Calculated properties

r2SCAN+D3(BJ) gives thorium nitride iodide (ThNI) (P4/nmm, tetragonal) a calculated band-gap energy of 3.08 eV.

Experiment gives Al0.75Ga0.25N (alloy, wurtzite, P63mc) a band gap of 5.25 eV (film, 300 K, deep-UV photoluminescence). WC gives Al3GaN4 (R-3m, rhombohedral) (-3% isotropic strain within the (0001) plane) a calculated band-gap energy of 3.15 eV.

HSE06 hybrid DFT gives K2Se4TlV (I-42m, tetragonal) (uniaxial strain ∥ [001]: +2%) a calculated band-gap energy of 2.17 eV.

HISS predicts that Rb2SnTe4Zn2 (C2/m, monoclinic) has a calculated band-gap energy of 1.13 eV.